Computed values

| crystal | symmetry | case | observed | theory | remark | result |
|---|---|---|---|---|---|---|
| bismuth sulfide chloride (BiSCl) | P3m1, no. 156 | keeping the BiSBr lattice | - | rVV10 | without LO-TO splitting | ω_max(Γ) 244 cm^-1 |
| B2 Lu1 O6 Sc1 | R3̄, no. 148 | - | - | HSE06 | - | volume 10.7 Å³ per atom |
| Al1 Cu2 Mg8 Zn1 | P422, no. 89 | uniaxial [001] strain of +1% | - | r2SCAN | - | unit-cell parameter a 6.626 Å; c 5.195 Å; ρ_calc 3.014 g/cm^3; average nearest-neighbor distance 2.709 Å; minimum distance from Mg to its nearest neighbors 2.764 Å; longest Mg–neighbour distance in the first coordination sphere 3.557 Å |
| AuAg2Zn | P4/mmm | - | - | PBEsol | - | lowest q = 0 optical phonon frequency ν_opt (minus sign if imaginary) 88.55 cm^-1 |
| Ag4 Ni1 Pd1 | Pmmm, no. 47 | - | - | SevenNet-0 (machine-learned potential) | - | ΔE_f 0.07 eV/atom |
| Co2 Ge2 Ni1 | R3m, no. 160 | uniaxial [112̄0] strain of +0.8% | - | r2SCAN | - | mean density of states in a window of roughly ±0.2 eV centred on E_F 0.494 states/eV per atom; energy difference ΔE with respect to the unstrained lattice 0.391 meV/atom; tension-positive uniaxial stress 1.266 GPa |
| magnesium sesquicarbide (Mg₂C₃) | C2/m, no. 12 | - | a = 4.831, b = 4.7 Å (synchrotron powder X-ray diffraction, on the paper's own axes), density 2.58 g/cm³ (β, monoclinic) | r2SCAN | - | unit-cell parameter a 4.763 Å; unit-cell parameter b 4.669 Å; c 5.008 Å; ρ_calc 2.604 g/cm^3; average nearest-neighbor distance 1.687 Å; β (conventional cell) 104.2 deg |
| Hf2 S4 Se4 Ti1 Zr1 | C2/m, no. 12 | - | - | optB88-vdW | - | ΔE_f -1.57 eV/atom |